First-principles data

## YTiNO₂ (I2₁2₁2₁)
HLE17 results
electron effective mass: 1.07 electron masses

## AgMn2InTe4 (I-42m)
DFT-PBEsol results
formation energy: -0.1 eV per atom

## KNaCdTe₂ (I4̄m2)
DFT (LDA) results
remark: without LO-TO splitting
highest zone-center phonon: 220 cm⁻¹

## La₃GeS₂ (P3̄m1)
PET-OMAD-S (machine-learned potential) results
remark: without LO-TO splitting
highest zone-center phonon: 225 cm⁻¹

## Mg₂ZnCdTe₄ (Pm), biaxially strained by +2.4% in the (001) plane
DFT-PBEsol results
remark: doubtful
static dielectric constant: 10

## Al₄P₃As (R3m), pressurized to 2 GPa
DFT-PBEsol results
volume: 21 Å³ per atom

## Fr2RhF5 (P4/mmm), -1% biaxial strain in the (001) plane
DFT-r2SCAN results
calculated band gap: 0.6 eV

## Mg2Zn3STe4 (R3m)
r2SCAN+rVV10 results
calculated smallest direct gap: 1.120 eV

## InAl₂BSb₄ (Amm2)
DFT-r2SCAN results
density: 4.960 g/cm³
mean distance to the nearest neighbour: 2.510 Å
lattice constant a: 4.262 Å
lattice constant b: 8.625 Å
lattice constant c: 12.14 Å
mean distance from the Sb site to its first shell of neighbours: 2.590 Å

## FeCuC5N6O (I4mm), -1.2% biaxial strain in the (001) plane
DFT-r2SCAN results
largest spin moment on one atom: 0.723 μB
energy relative to the unstrained cell: 3.259 meV/atom
mean in-plane stress, positive in tension: -2.291 GPa

## Rb₃Al₂GaBi₃H₃ (R3), under uniaxial strain of +3% in the [11̄00] direction
evGW@r2SCAN results
calculated smallest direct gap: 0.853 eV

## Cs2SbOF5 (I4mm)
DFT (LDA) results
remark: doubtful: it includes the strain energy of another functional's geometry
formation energy: -2.7 eV per atom

## Cd4Co (I4/m)
DFT-PBEsol results
lowest optical phonon at the zone centre (negative if imaginary): 57.91 cm⁻¹

## Hf₂TiSe₃Te₃ (P3m1), under uniaxial strain of +3% in the [112̄0] direction
r2SCAN+D3(BJ)+SOC results
density of states within about 0.2 eV of the Fermi level: 0.221 states/eV per atom

## HfNbVN₃ (Cm)
PET-OMAD-S (machine-learned potential) results
remark: without LO-TO splitting
highest zone-center phonon: 645 cm⁻¹

## PtNi2Co3 (P4/mmm)
DFT-PBEsol results
lowest optical phonon at the zone centre (negative if imaginary): 91.86 cm⁻¹

## Ba₂Bi₂O₂S₃ (C2/m)
DFT-r2SCAN results
remark: without LO-TO splitting
highest zone-center phonon: 568 cm⁻¹

## Ti₂MoAu (Fm3̄m)
EAM (force field) results
bulk modulus: 147 GPa

## TlGeSbBr6 (P312)
PET-OMat-S (machine-learned potential) results
formation energy: -0.8 eV per atom

## In4Se3S2 (C2/m)
BEEF-vdW results
volume: 26 Å³ per atom

## barium fluorotitanate (BaTiF₆) (Cmme)
DFT-HSE06 results
remark: doubtful: two programs disagree under PBEsol
lowest optical phonon at the zone centre (negative if imaginary): -169.2 cm⁻¹

## Sc₃Se₂S (Immm), +2% [001] uniaxial strain, lateral dimensions fixed
DFT (LDA) results
calculated band gap: 0.0 eV

## CuBiTiS₄ (Imma)
DFT-r2SCAN results
density of states within about 0.4 eV of the Fermi level: 0.142 states/eV per atom

## MoRu₃Ge₂ (P4/mmm)
DFT-r2SCAN results
volume: 14 Å³ per atom

## YAg₂Zn₂ (I4/mmm)
DFT-PBEsol results
density of states within about 0.2 eV of the Fermi level: 0.532 states/eV per atom

## AgAl₂O₃Br (Cm)
DFT-HSE06 results
formation energy: -2.1 eV per atom

## BeZnGe₂P₂As₂ (P1)
DFT-r2SCAN results
formation energy: -0.3 eV per atom

## HgSbP (Cm), under uniaxial strain of -0.8% in the [010] direction
rVV10 results
lowest optical phonon at the zone centre (negative if imaginary): 25.70 cm⁻¹

## HfZr2NiRu2 (I4mm)
SevenNet-l3i5 (machine-learned potential) results
shear modulus (Hill average): 32.50 GPa
Young's modulus (Hill average): 91.76 GPa
highest zone-centre vibration of the computed cell: 196.9 cm⁻¹
Poisson's ratio (Hill average): 0.412
longitudinal speed of sound in a polycrystal: 4.659 km/s
transverse speed of sound in a polycrystal: 1.804 km/s

## C₂Cl₄S₂ (P2₁/c), pressurized to 3 GPa
HSE06+D3(BJ) results
lowest optical phonon at the zone centre (negative if imaginary): 47.16 cm⁻¹

## calcium hafnium oxide (CaHfO₃) (R3c)
DFT-HSE06 results
remark: doubtful: it includes the strain energy of another functional's geometry
formation energy: -3.5 eV per atom
observed: CaHfO3 (Pnma): formation enthalpy -425.1 kcal/mol (298 K)

## full-Heusler MnCo₂Ge
rev-vdW-DF2+SOC results
magnetic moment: 1.2 μB per atom
observed: saturation moment per atom 1.278 μB (saturation magnetisation)